First-principles data

compound, space group, functional, remark, highest Γ-point phonon frequency [cm⁻¹], observed
PbFCl-type BaClF, -, r2SCAN, without LO-TO splitting, 284, -
Cl₄SrZn, No. 88, r2SCAN+rVV10, without LO-TO splitting, 293, -
O₂Si, No. 20, r2SCAN, without LO-TO splitting, 1258, O2Si (P42/mnm): highest zone-centre phonon 966.2 cm⁻¹ (Raman)
AgBO₂, No. 15, r2SCAN+rVV10, without LO-TO splitting, 1240, -
Al₂MnO₂₄P₆Sb₂, No. 148, r2SCAN+U, without LO-TO splitting, 1297, -
As₂BaCr₂, No. 139, r2SCAN, without LO-TO splitting, 251, -
BiInS₂, No. 160, r2SCAN+rVV10, without LO-TO splitting, 243, -
Ca₂O₄Ti, No. 139, r2SCAN, without LO-TO splitting, 623, -